Compound & Symmetry & Case & measured & Method & Result \\
\hline
trigonal YbMg2Sb2 & P-3m1 & (0001)-oriented surface, 7.4 Å film & - & MACE-MPA-0+D3(BJ) (machine-learned potential) & surface energy 0.80 J/m² \\
thortveitite-type yttrium disilicate & - & (1 1 0)-oriented surface, 16.1 Å film & - & GGA-PBEsol & theoretical smallest direct gap 4.274 eV \\
cubic YB12 (yttrium dodecaboride) & Fm-3m & - & a = 7.5 Å, density = 3.44 g/cm³ (cubic, theoretical (X-ray) density) & GGA-PBE & lattice constant a 7.490 Å; density 3.455 g/cm³; mean distance to the nearest neighbour 1.801 Å; shortest distance between two atoms 1.719 Å \\
Al4As3Sb & Pmm2 & - & - & r²SCAN & formation energy -0.51 eV per atom \\